DFT results

HSE predicts that K3V5O14 (potassium pentavanadate) in P31m, no. 157 has a theoretical smallest direct gap of 3.61 eV.
HSE gives Be1 Li2 S4 Si1 in I-4, no. 82 a theoretical smallest direct gap of 4.24 eV.
HSE predicts that Ge1 I4 Mg1 in P21/m, no. 11 has a theoretical smallest direct gap of 3.24 eV.
HSE gives As1 K2 Sb1 Se4 in C2, no. 5 a theoretical smallest direct gap of 1.99 eV.
rev-vdW-DF2 gives As1 Bi1 Br2 Cd1 in P3m1, no. 156 a theoretical smallest direct gap of 0.38 eV.
HSE predicts that As2 Ba1 In1 K1 in Cmc21, no. 36 has a theoretical smallest direct gap of 0.59 eV and a calculated density of 4.62 g/cm3.
HSE predicts that PbBeF4 in I-42m has a theoretical smallest direct gap of 6.85 eV.
Experimentally, Cs2HfCl6 (Fm-3m) has an optical gap of 5.6 eV (powder, photoluminescence excitation maximum of the intrinsic 375 nm emission). r²SCAN predicts that Cs2HfCl6 in P-3m1 has a theoretical smallest direct gap of 4.69 eV.
r²SCAN gives double perovskite Sr2NdTaO6 (remark: 4f levels left out) a theoretical smallest direct gap of 4.39 eV.
HSE predicts that K2 O7 Ti3 in Aem2, no. 39 has a theoretical smallest direct gap of 5.35 eV.
HSE predicts that RbInSi2S6 in P32 has a theoretical smallest direct gap of 3.98 eV.
HSE predicts that LiScO2 (lithium scandium oxide) in I41/amd, no. 141 has a theoretical smallest direct gap of 5.78 eV.
HSE predicts that As1 Ga3 Sb2 in Cmc21, no. 36 has a theoretical smallest direct gap of 0.95 eV.
HSE predicts that Cd3 Se7 Sr4 in R3, no. 146 has a theoretical smallest direct gap of 2.29 eV.
HSE gives TlAgTe in P4/nmm a theoretical smallest direct gap of 1.57 eV.
HSE gives Pr4Sc3Rh5O18 in P21 (remark: 4f levels left out) a theoretical smallest direct gap of 2.54 eV.
HSE gives Cl1 Na5 O2 in I4/mcm, no. 140 a theoretical smallest direct gap of 1.88 eV.
HSE predicts that trirutile-type LiNbMoO6 has a theoretical smallest direct gap of 3.54 eV.
HSE gives Cs2 Pd3 S4 in Fmmm, no. 69 a theoretical smallest direct gap of 2.53 eV.
In the lab, InI (Cmcm) shows a density of 5.32 g/cm³ (orthorhombic, 298 K). r2SCANh gives InI (indium monoiodide) in Cmcm, no. 63 a theoretical smallest direct gap of 2.06 eV and a calculated density of 5.25 g/cm3.
HSE gives YCuSeS in P3m1 a theoretical smallest direct gap of 2.79 eV.
HSE predicts that P2 Rb2 S6 in Immm, no. 71 has a theoretical smallest direct gap of 2.94 eV, a calculated density of 2.36 g/cm3 and an energy relative to competing phases of -65 meV atom⁻¹.
r2SCAN+rVV10 predicts that As1 Bi1 Ca6 N2 in P4/mmm, no. 123 has a theoretical smallest direct gap of 0.83 eV.
HSE predicts that NaCdP in P4/nmm has a theoretical smallest direct gap of 0.96 eV.